Crystal & Space group & System & Method & Remark & Result & lab value \\
\hline
tetragonal CuNi2Sn & P4/mmm, tetragonal & ordered, space group P4/mmm, 67% unlike pairs & PET-OMat-S (machine-learned potential) & - & highest Γ-point phonon frequency of the simulation cell 248.5 cm⁻¹; total energy with respect to the Fm-3m-ordered phase 61.65 meV atom⁻¹ & - \\
monoclinic Fe3Ni3Se8 & C2/m, monoclinic & biaxially strained by -4.5% in the (001) plane & LDA & doubtful & strain energy 46.02 meV atom⁻¹ & - \\
trigonal cupric chloride & P-3m1, trigonal & - & r2SCAN+D3(BJ) & - & density of states N(E) averaged over approximately EF ± 0.2 eV 1.198 states/eV per atom; avg. Fermi velocity vF 1.268 10⁵ m/s; electron spin polarization in an energy window around EF -100 %; largest atomic spin magnetic moment 0.543 μB & CuCl2 (monoclinic layered, C2/m): ordered moment = 0.5 μB (for Cu, 2 K, neutron powder diffraction) \\
trigonal Mg3S7SeZn5 & P3m1, trigonal & biaxially strained by +2% in the (11-20) plane & PBEsol & - & calculated energy band gap 1.42 eV & - \\
rhombohedral CdCo3Mg2O6 & R3, rhombohedral & - & PBE & not the ground state & density of states N(E) averaged over approximately EF ± 0.4 eV 0.424 states/eV per atom; electron spin polarization in an energy window around EF -92.79 %; largest atomic spin magnetic moment 2.554 μB & - \\
orthorhombic Cu2NiSn & Amm2, orthorhombic & uniaxial strain ∥ [010]: +1.2% & PBEsol & - & density of states N(E) averaged over approximately EF ± 0.2 eV 0.446 states/eV per atom; strain energy 0.654 meV atom⁻¹; stress along the uniaxial loading direction (positive for tension) 1.271 GPa & - \\
monoclinic CdO6Sn5 & Cm, monoclinic & uniaxial strain ∥ [100]: -0.75% & PBE+D3(BJ) & - & strain energy 0.296 meV atom⁻¹; stress along the uniaxial loading direction (positive for tension) -0.629 GPa & - \\
tetragonal S3SnZn2 & I4/mmm, tetragonal & - & PET-MAD-S 1.6 (machine-learned potential) & without LO-TO splitting & ω_max(Γ) 304 cm⁻¹ & - \\
orthorhombic HfMgY2 & Pmm2, orthorhombic & at 8 GPa & PBEsol & - & calculated energy band gap 0.00 eV & - \\
CsBaI3 & Pm-3m & - & PBEsol & - & lowest zone-centre optic mode frequency (negative when imaginary) -29.39 cm⁻¹; relative permittivity εr (electronic contribution, averaged over directions) 3.100; n∞ (orientational average) 1.761; birefringence Δn (ne − no) 0.000 & - \\
tetragonal Pd2TiZn & P4/mmm, tetragonal & biaxially strained by +1% in the (001) plane & PBEsol & - & lattice parameter along the a axis 3.252 Å; unit-cell parameter c 5.565 Å; mass density 9.201 g/cm^3; mean NN distance 2.687 Å; shortest Zn–neighbor distance in the first coordination shell 2.686 Å; longest Zn–X distance (X = first-shell neighbor) 2.783 Å & - \\
orthorhombic GeSi & Pmma, orthorhombic & under biaxial strain of +2.4% in the (100) plane, other dimensions fixed & PBE & - & strain energy 14.19 meV atom⁻¹; average in-plane stress (σxx + σyy)/2 (tensile > 0) 4.074 GPa & - \\
In2GaBAs4 & I-4 & +1% biaxial strain in the (100) plane & PBEsol & - & mean atomic volume 22.6 Å³ per atom & - \\
FeB-type YPt & Pnma & +1.2% uniaxial strain along [001] & r²SCAN & - & lattice parameter along the a axis 7.052 Å; lattice parameter b 4.463 Å; unit-cell parameter c 5.631 Å; mass density 10.64 g/cm^3; mean NN distance 2.897 Å; shortest Pt–neighbor distance in the first coordination shell 2.889 Å & - \\
tetragonal bismuth orthovanadate & P4/nbm, tetragonal & biaxially strained by +1% in the (001) plane & PBEsol & - & out-of-plane strain ε⊥ for the (001) orientation -0.985 % & - \\
cubic lutetium mononitride & Fm-3m, cubic & - & PBE & - & mean atomic volume 13.5 Å³ per atom & volume = 13.53 Å³/atom (diffraction) \\